According to DFT-r2SCAN, BaCaSn (P6_3/mmc, #194) has a density of 4.40 g/cm³, an energy above competing phases of 94 meV/atom, a cohesive energy of 3.19 eV/atom and a states at Fermi level of 0.08 per eV per atom. At the DFT-r2SCAN level, Ba5AuGa5 (P-6m2) shows a volume of 30 Å³/atom. According to r2SCAN+U+rVV10, LiMnCl4 (Fdd2) has a formation energy of -1.5 eV/atom. According to DFT-r2SCAN, U3O5F2 (C2/m, #12) has a density of 10.50 g/cm³ and a cohesive energy of 6.96 eV/atom. According to r2SCAN+rVV10, Sc2CS (R-3m, #166) has a density of 3.67 g/cm³, an energy above competing phases of -63 meV/atom and a cohesive energy of 6.39 eV/atom. According to DFT-r2SCAN, Ca2Mn5Ge3 (I4/mmm) has a density of 5.26 g/cm³, an energy above competing phases of 71 meV/atom, a cohesive energy of 3.57 eV/atom and a states at Fermi level of 0.38 per eV per atom. According to DFT-PBE, TaOsGe (Pnma, #62) has a magnetic moment of 0.0 μB/atom. At the DFT-r2SCAN level, Tl4Ca3Mn2S7 (P3m1, #156) shows a volume of 26 Å³/atom. According to DFT-PBE, BaCoAs (P6_3/mmc, #194) has a volume of 24 Å³/atom. At the DFT-PBE level, RbNaLi3Br5 (P21) shows a volume of 32 Å³/atom. According to DFT-r2SCAN, Fe2TiS4 (C2/m, #12) has a largest atomic moment of 3.40 μB, a magnetisation of 0.00 T and a lead of parallel spins over the best other order of -71 meV per magnetic atom. According to r2SCAN+rVV10, RaTiS3 (Pm-3m, #221) has a formation energy of -1.9 eV/atom. At the r2SCAN+U level, Sr3Fe2SiO8 (Pmc2_1, #26) shows a density of 4.81 g/cm³ and an energy above competing phases of 39 meV/atom. According to DFT-r2SCAN, LaPtGa (Pnma, #62) (NM calculation) has a shear modulus of 26 GPa and a Young's modulus of 72 GPa. At the r2SCAN+rVV10 level, germylrubidium (P2_1/m, #11) shows a formation energy of -0.2 eV/atom. In the lab, Ac2O3 (P-3m1) shows a density of 9.19 g/cm³ (printed as specific gravity). At the DFT-PBE level, actinium oxide (P-3m1, #164) shows a density of 8.97 g/cm³ and a cohesive energy of 6.64 eV/atom. According to DFT-r2SCAN, TlCuTe2 (I-42d, #122) has a magnetic moment of 0.0 μB/atom. According to DFT-r2SCAN, Mn4Au5Sn4 (P-43m, #215) has a density of 10.40 g/cm³, an energy above competing phases of 68 meV/atom, a cohesive energy of 3.50 eV/atom and a states at Fermi level of 0.32 per eV per atom. At the r2SCAN+D4 level, 3R-niobium disulfide shows a volume of 20 Å³/atom. At the DFT-r2SCAN level, GdRhH2 (P4/mmm, #123) shows a magnetic moment of 1.8 μB/atom. At the r2SCAN+rVV10 level, PtIn2I8 (C2/m, #12) shows a volume of 42 Å³/atom. In the lab, KTaN2 (Pbca) shows a band gap of 2.5 eV (powder, diffuse reflectance). At the DFT-HSE06 level, KTaN2 (P4_12_12, #92) shows a computed least direct gap of 3.24 eV. At the DFT-HSE06 level, SrNH (Pnma) shows a computed least direct gap of 3.04 eV. According to r2SCAN+rVV10, ScOs2Sb (Fm-3m) has a magnetic moment of 0.0 μB/atom. At the r2SCAN+rVV10 level, CsCaCl3 (R-3m) shows a magnetic moment of 0.0 μB/atom. At the DFT-r2SCAN level, Cs2Mn3FeSb4 (Cmme) shows a density of 5.18 g/cm³, an energy above competing phases of 23 meV/atom, a cohesive energy of 2.95 eV/atom and a states at Fermi level of 0.58 per eV per atom. According to r2SCAN+D4, ZrSeS (P3m1, #156) has a volume of 25 Å³/atom. According to DFT-r2SCAN, Cu3O4 (P2_1/c, #14) has a largest atomic moment of 0.21 μB, a magnetisation of 0.12 T, a size of the spin polarisation at Fermi level of 51 % and a lead of parallel spins over the best other order of 8.2 meV per magnetic atom. According to DFT-HSE06, BaCdOS (P6_3mc, #186) has a computed band gap of 3.0 eV. At the DFT-r2SCAN level, TlAs2O6 (P-31m, #162) shows a computed least direct gap of 1.88 eV. At the DFT-r2SCAN level, KZnP (P6_3/mmc, #194) shows a computed least direct gap of 1.33 eV. At the DFT-r2SCAN level, CeFe4Al8 (I4/mmm) shows a largest atomic moment of 2.13 μB, a magnetisation of 0.02 T and a size of the spin polarisation at Fermi level of 1 %.